Calculated properties

formula & space group & case & theory & remark & result & experiment \\
\hline
tetragonal PtPd$_{2}$Au & P4/mmm & - & r2SCAN meta-GGA & - & calculated VBM–CBM gap 0.00 eV & - \\
monoclinic ZnSiPSb & Cc & -1.5% biaxial strain in the (001) plane & DFT (PBEsol) & doubtful & static dielectric constant κ 15.6 & - \\
trigonal MgZn$_{2}$O$_{3}$ & P3m1 & +1.5% biaxial strain in the (0001) plane & CAM-B3LYP & - & calculated VBM–CBM gap 6.07 eV & MgZn2O3 (alloy, P63mc): band gap 3.99 eV (film, optical transmission) \\
rhombohedral ordered Zn$_{0.8}$Hg$_{0.2}$Te & R3m & - & r2SCAN meta-GGA & - & conduction-band effective mass 0.08 m0 & - \\